| Formula | Space group | Method | Remark | Result | experimental value |
|---|---|---|---|---|---|
| L12 PtCu$_{3}$ | - | DFT (r2SCAN) | - | unit cell dimension a 3.684 Å | a = 3.682 Å (ordered Cu3Au type) |
| Pd(IO3)2 | Pbca | DFT (PBEsol) | - | unit cell dimension a 5.696 Å; b lattice parameter 6.009 Å; cell length c 15.157 Å | a = 5.839, b = 6.037, c = 15.071 Å (293 K, diffraction, on the paper's own axes) |
| thortveitite-type Mn$_{2}$P$_{2}$O$_{7}$ | - | RPBE | - | unit cell dimension a 6.828 Å; b lattice parameter 8.757 Å; cell length c 4.655 Å; angle β between lattice vectors a and c 103.85 degrees | a = 6.62, b = 8.578, c = 4.538 Å (powder, 296 K, X-ray diffraction, on the paper's own axes) |
| monoclinic CeMoO$_{4}$Cl | Pc | DFT (PBE) | - | unit cell dimension a 9.744 Å; b lattice parameter 5.948 Å; cell length c 7.757 Å; angle β between lattice vectors a and c 90.15 degrees | - |
| wolframite InTaO$_{4}$ | - | DFT (PBEsol) | - | unit cell dimension a 4.835 Å; b lattice parameter 5.804 Å; cell length c 5.163 Å; angle β between lattice vectors a and c 91.24 degrees | a = 4.832 Å (powder XRD, on the paper's own axes) |
| orthorhombic HfAu$_{3}$ | Pmmn | r2SCAN+D4 | - | unit cell dimension a 4.811 Å; b lattice parameter 6.037 Å; cell length c 4.905 Å | - |
| orthorhombic CsGdHgSe$_{3}$ | Cmcm | BLYP | - | unit cell dimension a 4.465 Å; b lattice parameter 16.830 Å; cell length c 11.530 Å | a = 4.238, b = 15.73, c = 11.011 Å (153 K, diffraction, on the paper's own axes) |
| kyawthuite (BiSbO4) | C2/c | LAK | - | unit cell dimension a 12.176 Å; b lattice parameter 4.961 Å; cell length c 5.582 Å; angle β between lattice vectors a and c 104.56 degrees | b = 4.889 Å (powder XRD, on the paper's own axes) |
| monoclinic K$_{3}$Cr$_{2}$P$_{3}$S$_{12}$ | P2$_{1}$/c | BLYP | it relaxed far from the starting structure | unit cell dimension a 10.333 Å; b lattice parameter 13.253 Å; cell length c 20.045 Å; angle β between lattice vectors a and c 113.08 degrees | - |
| tetragonal Na$_{3}$SbS$_{4}$ | P-42$_{1}$c | PBE+D3 | - | unit cell dimension a 7.033 Å; cell length c 7.137 Å | a = 7.165, c = 7.29 Å (diffraction) |
| orthorhombic CsLu$_{7}$Se$_{11}$ | Cmce | r2SCAN+rVV10 | - | unit cell dimension a 15.807 Å; b lattice parameter 13.809 Å; cell length c 19.452 Å | a = 15.849, b = 13.858, c = 19.509 Å (293 K, diffraction, on the paper's own axes) |
| rock-salt AgCl | Fm-3m | AM05 | - | unit cell dimension a 5.484 Å | a = 5.55 Å (cubic) |
| ZrIr | Pm-3m | HSE06+D3 | - | unit cell dimension a 3.241 Å | a = 3.318 Å (B2) |
| cubic YbTe | Fm-3m | DFT (PBEsol) | - | unit cell dimension a 6.149 Å | a = 6.36 Å |
| mullite-type BiMn$_{2}$O$_{5}$ | - | revTPSS | - | unit cell dimension a 7.481 Å; b lattice parameter 8.596 Å; cell length c 5.731 Å | a = 7.54, b = 8.534, c = 5.766 Å (diffraction, on the paper's own axes) |
| monazite CePO$_{4}$ | - | B3LYP | - | unit cell dimension a 6.539 Å; b lattice parameter 7.109 Å; cell length c 8.274 Å; angle β between lattice vectors a and c 125.89 degrees | b = 7.016 Å (diffraction, on the paper's own axes) |
| CsYHgSe3 | Cmcm | BEEF-vdW | - | unit cell dimension a 4.335 Å; b lattice parameter 16.470 Å; cell length c 11.257 Å | a = 4.223, b = 15.839, c = 10.997 Å (153 K, diffraction, on the paper's own axes) |
| rhombohedral GeTe | - | r2SCAN0 | - | unit cell dimension a 4.153 Å; cell length c 11.285 Å | a = 4.164, c = 10.69 Å (rhombohedral, 298 K, hexagonal axes) |
| cubic Dy$_{3}$Ga$_{5}$O$_{12}$ | Ia-3d | DFT (PBE) | - | unit cell dimension a 12.410 Å | a = 12.306 Å (300 K, diffraction) |
| Ti$_{3}$SiC$_{2}$ MAX phase | - | MS2 | - | unit cell dimension a 3.062 Å; cell length c 17.651 Å | a = 3.06, c = 17.69 Å |
| L10 PtHg | - | HSE06+D3 | - | unit cell dimension a 2.953 Å; cell length c 3.834 Å | a = 2.971, c = 3.825 Å (diffraction) |
| SbTeI | C2/m | OFR2 | - | unit cell dimension a 13.890 Å; b lattice parameter 4.223 Å; cell length c 9.309 Å; angle β between lattice vectors a and c 129.39 degrees | a = 13.698, b = 4.229, c = 9.191 Å (monoclinic, single crystal, single-crystal XRD, on the paper's own axes) |
| monoclinic TaCl$_{4}$ | C2/m | r2SCAN+D4 | - | unit cell dimension a 11.956 Å; b lattice parameter 6.769 Å; cell length c 8.256 Å; angle β between lattice vectors a and c 131.55 degrees | a = 11.898, b = 6.775, c = 8.145 Å (diffraction cell quoted from ICSD 402406, on the paper's own axes) |
| PbCl2-type ThS2 | Pnma | rev-vdW-DF2 | - | unit cell dimension a 7.256 Å; b lattice parameter 4.261 Å; cell length c 8.630 Å | a = 7.263, b = 4.267, c = 8.617 Å (diffraction, on the paper's own axes) |
| rock-salt SrO | Fm-3m | AM05 | - | unit cell dimension a 5.142 Å | a = 5.16 Å (powder, X-ray diffraction) |
| γ'-MoC | P63/mmc | BLYP | - | unit cell dimension a 3.074 Å; cell length c 10.695 Å | a = 2.932, c = 10.97 Å (γ', TiAs type, 298 K) |
| beta-RuP$_{4}$ | P-1 | B3LYP | - | unit cell dimension a 4.786 Å; b lattice parameter 7.254 Å; cell length c 7.632 Å; angle between the b and c axes 111.07 degrees; angle β between lattice vectors a and c 90.37 degrees; unit cell angle ∠(a, b) 100.50 degrees | a = 4.713 Å (diffraction, on the paper's own axes) |
| chalcopyrite LiInTe$_{2}$ | - | BLYP | - | unit cell dimension a 6.654 Å; cell length c 13.094 Å | a = 6.419, c = 12.486 Å (tetragonal) |
| rhombohedral CsGeCl$_{3}$ | R3m | vdW-DF2 | - | unit cell dimension a 7.750 Å; cell length c 9.776 Å | - |
| C15 CaAl2 | Fd-3m | BLYP | - | unit cell dimension a 8.106 Å | a = 8.038 Å (Cu2Mg type) |
| L12 ErPt$_{3}$ | - | r2SCAN+rVV10 | - | unit cell dimension a 4.048 Å | a = 4.05 Å (ordered Cu3Au type) |
| rhombohedral Zn$_{2}$SiO$_{4}$ | R-3 | HSE06+D3 | - | unit cell dimension a 13.886 Å; cell length c 9.277 Å | a = 13.96, c = 9.34 Å (willemite) |